DFT (r2SCAN) gives Ca3Al2Si2 [Immm, no. 71] a calculated energy band gap of 0.00 eV. DFT (PBEsol) predicts that a neutral missing silver atom (site 1 of 2) in Ag2TlBiCl6 [R3, no. 146] (30-atom cell) (remark: doubtful) has a total spin magnetic moment of the cell of 0.349 μ_B and a highest spin magnetic moment among all atomic sites of 0.056 μ_B. DFT (PBEsol) gives a (010)-oriented surface of PbN3Br [Pnma, no. 62] (4.2 Å film) an ionization potential of 6.32 eV. HISS predicts that a (101)-oriented surface of Nb3B2 [P4/mbm, no. 127] (4.3 Å film) (remark: doubtful: it includes the strain energy of another functional's geometry) has a specific surface energy of 3.78 J m-2. DFT (PBEsol) gives Sr3Ti2O6 [I4/mmm, no. 139] an incompressibility of 126 GPa. r2SCAN+rVV10 predicts that the (110) surface of Cs2LiFeCl6 [Fm-3m] (10.6 Å film) (remark: not the ground state) has a highest spin magnetic moment among all atomic sites of 4.058 μ_B. hybrid DFT (HSE06) predicts that Cu substituting for Zn in Hf3Pd3Zn2 [P63/mcm] (1 in 8) (remark: doubtful: the average over energy may be far from the value at the Fermi level itself, and can even change the other way) has an average DOS within approximately ±0.4 eV of the Fermi level of 0.522 states/eV per atom. DFT (PBEsol) predicts that a neutral O interstitial in Hf4SnC2Bi [P-6m2] (32-atom cell, from the pure elements) has an energy of formation of -2.34 eV. DFT (PBEsol) gives a neutral O interstitial in NaAuO2 [P21/m] (32-atom cell) a displacement d_max of the most displaced host atom of 0.492 angstrom. DFT (r2SCAN) predicts that La6Pd12PtZn4 [Amm2, no. 38] (close pair) has an average DOS within approximately ±0.4 eV of the Fermi level of 0.382 states/eV per atom and a defect pairing energy (negative when pairing is favourable) of 0.606 eV. DFT-LDA gives ordered MoSe0.25S0.5Te1.25 [Cm, no. 8] (remark: doubtful: it includes the strain energy of another functional's geometry) a formation enthalpy of -0.51 eV atom⁻¹. r2SCAN+D3(BJ) gives TiSn4S8Se2 [C2/m, no. 12] a formation enthalpy of -0.71 eV atom⁻¹. r2SCAN+D3(BJ) gives a neutral missing carbon atom (site 1 of 2) in Si5C3 [I-42m, no. 121] (40-atom cell, C-rich) an energy of formation of 3.36 eV. DFT-LDA predicts that a calcium atom occupying a tin lattice site in orthorhombic cadmium stannate (1 in 4) has a total spin magnetic moment of the cell of 0.000 μ_B and a highest spin magnetic moment among all atomic sites of 0.000 μ_B. DFT (r2SCAN) gives a (010)-oriented surface of ordered Ga0.4Al0.6As0.2Sb0.8 [Cm, no. 8] (4.3 Å film) a specific surface energy of 0.51 J m-2. DFT-LDA gives a scandium atom occupying a calcium lattice site in tetragonal calcium tungstate (1 in 8) (remark: doubtful) a total spin magnetic moment of the cell of 0.334 μ_B and a highest spin magnetic moment among all atomic sites of 0.083 μ_B. PBEsol+D3(BJ) predicts that a slab cut parallel to the (110) plane of K2NaZnF6 (about 9 Å thick, with Cl for the outermost F) has a WF of 6.10 eV. hybrid DFT (HSE06) gives a neutral missing oxygen atom (next to 1 Hf and 2 Ti) in ordered Hf0.5Ti0.5O2 [Pnc2, no. 30] (24-atom cell) a calculated largest energy gap near the Fermi level of 3.289 eV and a calculated ε(lowest unoccupied) − ε(highest occupied) of 1.277 eV. Experimentally, Hf0.5Ti0.5O2 (orthorhombic, Pbcn) has an optical gap of 3.42 eV (film, annealed, indirect allowed transition, XPS Hf:Ti 0.38:0.62, optical absorption). r2SCAN+rVV10 gives a (110)-oriented surface of Co3Cu4 [Imm2, no. 44] (10.1 Å film) an average DOS within approximately ±0.2 eV of the Fermi level of 0.565 states/eV per atom, a DOS spin polarization near EF of -45.49 % and a highest spin magnetic moment among all atomic sites of 2.024 μ_B. DFT (r2SCAN) gives a zirconium atom occupying a bismuth lattice site in Ba2BiSbO6 [R-3, no. 148] (1 in 4) an a of 6.048 angstrom, a lattice parameter c of 14.72 angstrom, an avg. dopant–NN distance (6 neighbors) of 2.134 angstrom and a volumetric strain based on volume per atom of -1.115 %. DFT-LDA gives a (110)-oriented surface of ScNbCo2 [P4/mmm, no. 123] (4.3 Å film) an average DOS within approximately ±0.2 eV of the Fermi level of 0.839 states/eV per atom and a highest spin magnetic moment among all atomic sites of 0.000 μ_B. DFT (r2SCAN) predicts that MnPd2In [Fm-3m, no. 225] has an a of 6.376 angstrom, a ρ of 9.803 g/cm³, an average nearest-neighbor distance of 2.761 angstrom and a minimum interatomic distance of 2.761 angstrom. When it is measured, a = 6.373 Å (polycrystal, X-ray diffraction). DFT (r2SCAN) gives ordered Hf1.25Zr0.75S [Cm, no. 8] a formation enthalpy of -1.20 eV atom⁻¹. PBEsol+SOC predicts that URh2Ge2 [P4/nmm, no. 129] (remark: not the ground state; doubtful) has an average DOS within approximately ±0.2 eV of the Fermi level of 1.614 states/eV per atom, a highest spin magnetic moment among all atomic sites of 1.254 μ_B and a maximum on-site orbital magnetic moment (absolute value) of 2.183 μ_B. HSE06+D3 gives a two-dimensional crystal of AlSCl [P3m1, no. 156] (3 layers) an energy of cleavage of 0.30 J m-2. hybrid DFT (HSE06) predicts that a (10-10)-oriented surface of Sc4IrCu2Zn [R-3m, no. 166] (6.6 Å film) has a calculated energy band gap of 0.00 eV. DFT (r2SCAN) gives a calcium atom occupying a magnesium lattice site in MgNi2O4 [I4_1/amd, no. 141] (1 in 4) a total spin magnetic moment of the cell of 8 μ_B and a highest spin magnetic moment among all atomic sites of 0.896 μ_B. OFR2 gives a selenium atom occupying a phosphorus lattice site (next to 6 Rh and 3 Ti) in TiRhP [P31m, no. 157] (1 in 9) a substitutional energy of 1.35 eV. vdW-DF-C09 gives ScIBr [P21/m] an average DOS within approximately ±0.4 eV of the Fermi level of 0.694 states/eV per atom. mBEEF predicts that the (110) surface of V4Cr5 [I4/mmm] (6.1 Å film) has a WF of 4.85 eV. DFT (PBEsol) predicts that Pb2AuI7 [P-1, no. 2] has a calculated minimum vertical band gap of 0.970 eV. PBEsol+DMFT predicts that an oxygen atom occupying a fluorine lattice site (6-fold site) in Cs2RbTiF6 [I4/m, no. 87] (1 in 18) has a long-time d-shell moment in the paramagnet (maximum over sites) of 0.974 μ_B and a largest instantaneous d-electron local moment of 1.222 μ_B.